{"formula": "AgAlTe₂", "sg": "P4₂/m", "xc": "vdW-DF3-opt1", "bulk modulus B [GPa]": 13}
{"formula": "IrNi₅", "sg": "Cmmm", "case": "(010) in-plane biaxial strain of -2.25%", "xc": "DFT-r2SCAN", "longest Ni bond length in the first coordination shell [angstrom]": 2.557, "out-of-plane strain ε⊥ for the (010) orientation [%]": 2.604}
{"formula": "Hf₂ZrCN₂", "sg": "P3m1", "xc": "DFT-PBEsol", "remark": "without LO-TO splitting", "highest phonon wavenumber at q = 0 (without LO–TO splitting) [1/cm]": 604}
{"formula": "GeSi₂", "sg": "P3m1", "case": "ε = +2.4% along [0001], all other strain components zero", "xc": "DFT-PBEsol", "strain energy [meV/atom]": 6.535, "σ (uniaxial, tension positive) [GPa]": 4.127}
{"formula": "CsBeAs", "sg": "P-6m2", "xc": "DFT-PBEsol", "remark": "doubtful", "static dielectric constant κ": 11.2}
{"formula": "BaNi₂As₂", "sg": "C2/m", "xc": "optB86b-vdW", "density of states within about 0.2 eV of the Fermi energy [states/eV per atom]": 0.669}
{"formula": "Ba₂PSbO₆", "sg": "Fm-3m", "xc": "DFT-r2SCAN", "average volume per atom [Å³/atom]": 13.1}
{"formula": "delafossite AgAlO₂", "sg": "R-3m", "xc": "PBEsol+D3(BJ)", "remark": "doubtful: it includes the strain energy of another functional's geometry", "ΔHf [eV per atom]": -2.07}
{"formula": "BaAl₂O₄", "sg": "C2", "case": "-2.4% [001] uniaxial strain", "xc": "rigid-ion Morse (force field)", "average volume per atom [Å³/atom]": 14.5, "experiment": "unstrained BaAl2O4 (P6322): volume = 14.82 Å³/atom (diffraction)"}
{"formula": "Cu₂GeS₂Se", "sg": "Imm2", "xc": "MACE-MPA-0 (machine-learned potential)", "frequency of the lowest Γ-point optical mode (negative values denote imaginary frequencies) [1/cm]": 65.94}
{"formula": "BaPbHgO₂Br₂", "sg": "Cm", "xc": "DFT (LDA)", "remark": "doubtful: it includes the strain energy of another functional's geometry", "ΔHf [eV per atom]": -1.71}
{"formula": "Y₄RuZn₃", "sg": "P4/mmm", "xc": "PET-OMat-S (machine-learned potential)", "GH [GPa]": 34.42, "Hill Young's modulus EH [GPa]": 88.05, "C11 [GPa]": 119.8, "C12 [GPa]": 45.06, "C13 [GPa]": 44.43, "C33 [GPa]": 94.54}
{"formula": "ScGa₃Al₂N₆", "sg": "P-4m2", "xc": "HLE16", "computed direct gap Eg,dir [eV]": 3.220}
{"formula": "Sn₂Si₂CGe₃", "sg": "Amm2", "case": "at a pressure of 2 GPa", "xc": "DFT-r2SCAN", "frequency of the lowest Γ-point optical mode (negative values denote imaginary frequencies) [1/cm]": 47.76}
{"formula": "SrCu₂Sn₂", "sg": "C2/m", "case": "+1% [001] uniaxial strain", "xc": "PET-MAD-S 1.6 (machine-learned potential)", "strain energy [meV/atom]": 0.668, "σ (uniaxial, tension positive) [GPa]": 0.947}
{"formula": "NbCoSi₂", "sg": "P4/nmm", "xc": "HSE12s", "computed Eg [eV]": 0.00}
{"formula": "Li₃YSc₂S₃Te₃", "sg": "P31m", "case": "(10-10) in-plane biaxial strain of +0.8%", "xc": "DFT-PBEsol", "strain energy [meV/atom]": 0.786, "average in-plane stress (tensile positive) [GPa]": 0.651}
{"formula": "TaPdS₂", "sg": "P-6m2", "case": "keeping the VPdS₂ lattice", "xc": "DFT-PBEsol", "product of resistivity and electron mean free path in the ab plane [10⁻¹⁶ Ω m²]": 15.38, "(ρλ)_c [10⁻¹⁶ Ω m²]": 17.42}
{"formula": "Sc₄As₃Sb", "sg": "Cmmm", "xc": "PET-OMAD-S (machine-learned potential)", "average volume per atom [Å³/atom]": 21.0}
{"formula": "CuSn₂", "sg": "Fm-3m", "xc": "vdW-DF2", "average volume per atom [Å³/atom]": 26.2}
{"formula": "Ba₂Zn₂GeSn", "sg": "P-6m2", "xc": "WC", "density of states within about 0.2 eV of the Fermi energy [states/eV per atom]": 0.235}
{"formula": "CaZn3SSe3", "sg": "P3m1", "xc": "DFT-HSE06", "computed Eg [eV]": 2.47}
{"formula": "InGa₂AlAs₄", "sg": "Pmm2", "case": "(001) in-plane biaxial strain of -0.8%", "xc": "DFT-r2SCAN", "strain energy [meV/atom]": 1.072, "average in-plane stress (tensile positive) [GPa]": -0.899}
{"formula": "ZnMg₃SeTeS₂", "sg": "Pmm2", "xc": "DFT-r2SCAN", "computed Eg [eV]": 2.07}
{"formula": "Sc₆O", "sg": "P-31m", "xc": "DFT-PBEsol", "average volume per atom [Å³/atom]": 20.1}
{"formula": "VW₃", "sg": "Immm", "xc": "SOGGA", "average volume per atom [Å³/atom]": 14.9}
{"formula": "Ta₆CN₅", "sg": "Amm2", "xc": "DFT-r2SCAN", "electron-phonon coupling strength λ": 0.279, "electron mean free path at 300 K [nm]": 13.50}
{"formula": "PdTe₅", "sg": "P2/m", "xc": "PET-OMAD-S (machine-learned potential)", "average volume per atom [Å³/atom]": 27.5}
{"formula": "IrO₂", "sg": "P4₂/mnm", "case": "(110) in-plane biaxial strain of -1.2%", "xc": "DFT-PBEsol", "density of states within about 0.2 eV of the Fermi energy [states/eV per atom]": 0.462, "direction-averaged Drude plasma frequency [eV]": 3.953, "orientationally averaged ρλ figure of merit [10⁻¹⁶ Ω m²]": 11.95, "strain energy [meV/atom]": 7.296, "average in-plane stress (tensile positive) [GPa]": -9.436}
{"formula": "SrPdP", "sg": "P-6m2", "xc": "DFT-PBEsol", "bulk modulus B [GPa]": 83}
{"formula": "CsNaMg₂As₂", "sg": "P4mm", "xc": "optB88-vdW", "electron effective mass [m_e]": 0.13}
{"formula": "LiNbO3-type ZnSnO₃", "sg": "R3c", "case": "+1.5% [1-100] uniaxial strain", "xc": "DFT-PBEsol", "remark": "doubtful", "static dielectric constant κ": 17.1}